Simulation summary

DFT-HSE06 run on LiTiO(AsO4) (space group Aem2) finished: computed band-gap energy = 5.31 eV
DFT-HSE06 run on Na2TiN2 (space group P42/mcm, No. 132) finished: computed band-gap energy = 3.02 eV
DFT-r2SCAN run on CsK2Cd3P3 (space group P63/mcm, No. 193) finished: computed band-gap energy = 0.68 eV
DFT-HSE06 run on NaIn3S4 (space group I422, No. 97) finished: computed band-gap energy = 2.01 eV
DFT-PBE run on RbLiMgS2 (space group I-4m2) finished: computed band-gap energy = 3.09 eV
DFT-PBE run on MgMnF6 (space group Fm-3m, No. 225) finished: computed band-gap energy = 2.16 eV
DFT-HSE06 run on lithium molybdenum selenide (space group P-3, No. 147) finished: computed band-gap energy = 0.25 eV
DFT-r2SCAN run on NaMnIO6 (space group P312, No. 149) finished: computed band-gap energy = 2.49 eV
DFT-r2SCAN run on Ba2PbTeO6 (space group C2/m, No. 12) finished: computed band-gap energy = 2.38 eV
DFT-HSE06 run on h-boron nitride (space group P63/mmc, No. 194) finished: computed band-gap energy = 5.47 eV; vs experimental value: optical gap = 5.96 eV (luminescence excitation)
DFT-r2SCAN run on VMo2S4 (space group P-1, No. 2) finished: computed band-gap energy = 0.37 eV
GW (G₀W₀@r²SCAN) run on ScZnPO (space group R-3m, No. 166), start: r²SCAN finished: computed band-gap energy = 1.71 eV
DFT-HSE06 run on cubic lithium zinc antimonide finished: computed band-gap energy = 1.38 eV
DFT-HSE06 run on Na2Li2CaP2 (space group R-3m, No. 166) finished: computed band-gap energy = 1.92 eV
DFT-HSE06 run on Rb2PdI4 (space group P4/mmm, No. 123) finished: computed band-gap energy = 1.72 eV
r²SCAN+U+rVV10 run on Tl2CoVCl6 (space group Pc) finished: computed band-gap energy = 1.53 eV
DFT-r2SCAN run on LuAgH2 (space group P4mm, No. 99) finished: computed band-gap energy = 0.12 eV
DFT-HSE06 run on Cs5NaSe3 (space group Amm2, No. 38) finished: computed band-gap energy = 2.80 eV
DFT-HSE06 run on SrCu2S2 (space group P-3m1, No. 164) finished: computed band-gap energy = 2.21 eV
DFT-HSE06 run on Co4I3Br9 (space group R32, No. 155) finished: computed band-gap energy = 2.10 eV
DFT-HSE06 run on Rb2MgTe4 (space group I-42d, No. 122) finished: computed band-gap energy = 1.42 eV
r²SCAN+rVV10 run on Ac6NiI10 (space group P-1) finished: computed band-gap energy = 0.19 eV
r²SCAN+U run on Ni4PdO5 (space group I4/m) finished: computed band-gap energy = 1.27 eV
HSE06 with spin-orbit coupling run on Rb2HgGeO4 (space group I-4, No. 82) finished: computed band-gap energy = 3.01 eV